DFT results

compound & space group & measured & theory & result \\
\hline
SrMg2CuGa & I4mm & - & DFT-r2SCAN & average volume per atom 23 A^3/atom \\
SrAgP & P63/mmc & a = 4.409 Å (X-ray diffraction) & DFT-r2SCAN & ρ_calc 5.375 g/cc; average nearest-neighbour interatomic distance 2.792 angstrom; a 4.407 angstrom; lattice constant c 8.319 angstrom; average nearest-neighbor distance at the 12-coordinate Sr site 3.286 angstrom \\